DFT results

With PBEsol+D3, we obtain for rhombohedral InSbSe3 in No. 160 ((0001) in-plane biaxial strain of -0.75%) a theoretical Eg of 0.3 eV. In the lab, unstrained InSbSe3 (Pnma) shows a band gap of 0.92 eV (optical measurement). With DFT-PBE, we obtain for orthorhombic perovskite barium titanate ((100) biaxial strain, ε∥ = +2.4%, ε⊥ = 0) a theoretical Eg of 2.6 eV. Measurements on unstrained BaTiO3 (tetragonal, P4mm) find a band gap of 3.3 eV. With WC, we obtain for orthorhombic HfZrTi2Si4 in No. 47 a mean atomic volume of 16 A^3/atom. Calculations on beta-NaS in P63/mmc (-1.5% biaxial strain in the (11-20) plane) with DFT-PBEsol (remark: doubtful) yield an εs of 8. Calculations on rhombohedral Ga5AlN6 in No. 146 (-0.5% axial strain in the [0001] direction) with PET-OMat-S (machine-learned potential) yield a mean atomic volume of 12 A^3/atom. Calculations on tetragonal VCd2Ge in No. 123 with SevenNet-l3i5 (machine-learned potential) (remark: without LO-TO splitting) yield an ω_max(Γ) of 153 cm⁻¹. With DFT-r2SCAN, we obtain for orthorhombic InGaSeTe in No. 46 a mean atomic volume of 29 A^3/atom. With WC, we obtain for cubic KMnH3 in No. 221 (without spin polarization) (remark: doubtful) an average DOS within approximately ±0.4 eV of the Fermi level of 1.109 states/eV per atom. With DFT-PBEsol, we obtain for Ba2YCu5S6 in C2/m (+1.5% biaxial strain in the (100) plane) an average electron effective mass of 0.54 mₑ. Calculations on GdZnPO in R-3m (+0.5% uniaxial strain along [1-100]) with DFT-PBEsol yield a net magnetization of 1.8 Bohr magnetons per atom. With PBE+D3(BJ), we obtain for trigonal W3MoS7Se in No. 156 a theoretical min. direct gap of 1.038 eV. Calculations on tetragonal Fe2Co3Ag3 in No. 99 (+1.2% axial strain in the [100] direction) with DFT-PBE yield an average DOS within approximately ±0.2 eV of the Fermi level of 0.796 states/eV per atom, a maximum atom-resolved spin moment of 2.937 Bohr magnetons, an energy relative to the unstrained structure of 0.501 meV atom⁻¹ and a σ_uniaxial (tensile > 0) of 1.023 GPa. With DFT-PBE, we obtain for alpha-MnTe in P63/mmc (+1% uniaxial strain along [1-100], other dimensions held) a net magnetization of 0.0 Bohr magnetons per atom. Calculations on wurtzite boron nitride with PET-OMat-S (machine-learned potential) yield an incompressibility of 360 GPa. When BN (P63mc) is measured, the bulk modulus is 400 GPa (wurtzite, 300 K). With DFT-r2SCAN, we obtain for tetragonal Sr2HfSnO6 in No. 87 (-3% axial strain in the [110] direction) (remark: doubtful) a direction-averaged hole mass mh (harmonic mean) of 1.813 mₑ. With DFT-HSE06, we obtain for Pb2ZrSnO6 in Pmm2 a theoretical Eg of 3.4 eV. Calculations on tetragonal Cs2PbSnI6 in No. 123 with r2SCAN+rVV10 yield a mean atomic volume of 48 A^3/atom. With mBJ, we obtain for orthorhombic GeSnS2 in No. 28 a direction-averaged hole mass mh (harmonic mean) of 0.364 mₑ. With DFT-PBE, we obtain for monoclinic zirconia ((001) in-plane biaxial strain of +3%) (remark: doubtful) an average electron effective mass of 1.58 mₑ. Calculations on Si2CGe in P-6m2 with rev-vdW-DF2 yield a ΔEf of 1.2 eV/atom. With DFT-PBEsol, we obtain for WMoN2 in Pmm2 (-3% biaxial strain in the (100) plane, other dimensions held) a theoretical Eg of 0.0 eV. With DFT-PBE, we obtain for trigonal GaAlAs2 in No. 156 a theoretical Eg of 0.6 eV. Calculations on rhombohedral HgCdSeTe in No. 160 with DFT-PBEsol yield a mean atomic volume of 25 A^3/atom. Calculations on Cd2SiGeO6 in R3 with PET-MAD-S 1.6 (machine-learned potential) yield a minimum optical phonon frequency ω_min at the Γ point (imaginary modes negative) of 120.2 cm⁻¹. With MACE-MPA-0 (machine-learned potential), we obtain for Sc2InAlO6 in R3 a C44 of 83.70 GPa, a Poisson's ratio νH in the Hill approximation of 0.292, a polycrystalline longitudinal sound velocity of 7.710 km/s, a polycrystalline shear wave velocity of 4.177 km/s and a Debye characteristic temperature from elastic data of 617.2 K. With PW91, we obtain for tetragonal NbZr2TiO8 in No. 115 (remark: doubtful: it includes the strain energy of another functional's geometry) a ΔEf of -3.1 eV/atom. With DFT-PBE, we obtain for Y4As3F3 in P2/m an arithmetic mean of the Voigt and Reuss shear moduli of 22.49 GPa and a Hill Young's modulus EH of 60.57 GPa. With SevenNet-0 (machine-learned potential), we obtain for orthorhombic NaYZr2O6 in No. 38 a ΔEf of -3.1 eV/atom. Calculations on CrNiSe2 in P-3m1 with DFT-PBEsol yield an average DOS within approximately ±0.2 eV of the Fermi level of 0.631 states/eV per atom, a spin polarisation of the electronic states near the Fermi level of 52.90 % and a maximum atom-resolved spin moment of 2.589 Bohr magnetons. Calculations on rhombohedral bismuth ferrite in No. 161 (P = 4 GPa) with DFT-r2SCAN yield a maximum atom-resolved spin moment of 3.941 Bohr magnetons. Experiment gives BiFeO3 (R3c) at ambient pressure an ordered moment of 3.8 μB (for Fe, approximate). Calculations on orthorhombic SnGeSSe in No. 26 with rev-vdW-DF2 yield a lattice parameter a of 3.953 Å, a b-axis lattice constant of 4.330 Å, a lattice parameter c of 11.19 Å, a ρ of 5.240 g cm⁻³, a mean nearest-neighbor separation of 2.530 Å and a distance from tin to the closest atom in its first coordination shell of 2.695 Å. With PBE+D3+SOC, we obtain for trigonal sulfur (S) in No. 152 (remark: doubtful: it relaxed to a cell whose proportions differ from the given one's by over 8%) a theoretical min. direct gap of 2.058 eV.